RPA@r2SCAN gives Ta3Tl (No. 123) an enthalpy of formation of 0.2 eV/atom. GGA-PBEsol gives CaSnSeTe (No. 25) a V/N of 29 Å3/atom. r2SCAN+D3(BJ) predicts that Sn2ZrSe6 (No. 148) has a computed electronic band gap of 0.3 eV. AM05 predicts that Sc3C (R-3c) (on the lattice of Sc3O) has a DOS within ~0.2 eV of E_F of 1.325 states/eV per atom. GGA-PBEsol predicts that InGaAl3Sb5 (Imm2) has a frequency of the lowest Γ-point optical mode (negative values denote imaginary frequencies) of 37.71 cm⁻¹. GGA-PBEsol predicts that Be2HgZnTe4 (No. 156) has a K_0 of 51 GPa. optB88-vdW predicts that Ti2FeIr2PtAl2 (No. 115) has a DOS within ~0.2 eV of E_F of 0.422 states/eV per atom, a spin polarisation of the electronic states near the Fermi level of -2.41 % and a maximum atom-resolved spin moment of 0.562 μ_B. MACE-MPA-0+D3(BJ) (machine-learned potential) gives Mg5OSe4 (No. 119) (remark: without LO-TO splitting) a highest-frequency Γ mode without LO–TO splitting of 402 cm⁻¹. HSE gives Al2PAs (No. 26) (under 4 GPa pressure) a computed minimum direct band gap of 2.467 eV. r²SCAN gives Ge5S3Se2 (R-3m) a V/N of 21 Å3/atom. HSE gives Mg2AuAl3 (R-3m) (remark: doubtful: it includes the strain energy of another functional's geometry) an enthalpy of formation of -0.2 eV/atom. MACE-MPA-0 (machine-learned potential) gives thortveitite-type Co2P2O7 (remark: without LO-TO splitting) a highest-frequency Γ mode without LO–TO splitting of 1012 cm⁻¹. DFT-LDA predicts that InAl4Sb5 (I-4m2) (-0.8% biaxial strain in the (001) plane) has a strain energy per atom of 0.985 meV per atom and a direction-averaged in-plane stress σ_ip (positive for tension) of -0.681 GPa. r2SCAN+D3(BJ)-ATM gives SiO2 (No. 72) a V/N of 13 Å3/atom. Experiment gives SiO2 (P3221) a volume of 12.54 Å³/atom (diffraction). rVV10 predicts that SrAg4Sb2 (No. 166) (+3% uniaxial deformation along [11-20]) has a DOS within ~0.2 eV of E_F of 0.142 states/eV per atom, a strain energy per atom of 1.974 meV per atom and a longitudinal stress in uniaxial tension (+) or compression (−) of 1.247 GPa. r2SCAN+rVV10 gives FeF4 (No. 65) (remark: not the ground state; doubtful: two programs disagree under rVV10) a unit-cell edge length a of 6.073 Å and a b-axis lattice constant of 6.602 Å. r²SCAN predicts that Sn3Cu2In (No. 187) (with the lattice vectors of Ag3Cu2In) has a DOS within ~0.2 eV of E_F of 0.355 states/eV per atom, a polarization-averaged intraband plasma energy of 9.011 eV, a bare in-plane plasma frequency ω_p,ab of 10.01 eV, a Drude plasma energy ħω_p along the c axis of 6.589 eV, a ρ_0λ averaged over transport directions of 7.995 10⁻¹⁶ Ω m² and a (ρλ)_ab of 7.037 10⁻¹⁶ Ω m². r²SCAN predicts that CdSiPBi (No. 24) (-1.2% uniaxial deformation along [010]) has a V/N of 27 Å3/atom. PET-OMAD-S (machine-learned potential) gives Au5Sn (R32) (at 15 GPa) (remark: without LO-TO splitting) a highest-frequency Γ mode without LO–TO splitting of 171 cm⁻¹. DFT-LDA gives ScZr4 (No. 87) a V/N of 22 Å3/atom. EAM (force field) gives Ta3Pd (No. 65) (remark: doubtful: it relaxed to a cell whose proportions differ from the given one's by over 8%; without LO-TO splitting) a highest-frequency Γ mode without LO–TO splitting of 171 cm⁻¹. PBEsol+SOC gives TaNbPt4Al6 (I4/mmm) a DOS within ~0.4 eV of E_F of 0.349 states/eV per atom. r2SCAN+rVV10 predicts that VNO (No. 109) has a m_h* (harmonic average over directions) of 0.412 m0. DFT-LDA predicts that W4RhAl5 (P4/m) (on the lattice of Ru4RhAl5) has a DOS within ~0.2 eV of E_F of 0.571 states/eV per atom. LAK predicts that SrSn4Se5 (No. 71) has a m_e* of 0.17 m0. GGA-PBEsol gives NbAu2 (No. 191) (under 4 GPa pressure) a frequency of the lowest Γ-point optical mode (negative values denote imaginary frequencies) of 58.43 cm⁻¹. SG4 gives Sn7C3 (No. 44) a DOS within ~0.2 eV of E_F of 0.247 states/eV per atom. r²SCAN gives SrCaRh2Sn2 (No. 74) a DOS within ~0.4 eV of E_F of 0.665 states/eV per atom, a max. Γ phonon freq. (computed cell) of 197.4 cm⁻¹ and a ΔE_mix vs. P4/nmm SrRhSn and P4/nmm CaRhSn of 6.351 meV per atom. DFT-LDA gives trigonal BaSi2 (No. 164) (under 4 GPa pressure) a computed electronic band gap of 0.0 eV. In the lab, BaSi2 (Pnma) at ambient pressure shows a band gap of 1.24 eV (diffuse reflectance). DFT-LDA gives Ba3In2Zn (No. 123) (remark: doubtful) a DOS within ~0.2 eV of E_F of 0.867 states/eV per atom. r²SCAN predicts that chalcopyrite AuInTe2 has a frequency of the lowest Γ-point optical mode (negative values denote imaginary frequencies) of 15.75 cm⁻¹. GGA-PBEsol predicts that BaPdGe3 (Fmm2) has a DOS within ~0.4 eV of E_F of 0.341 states/eV per atom.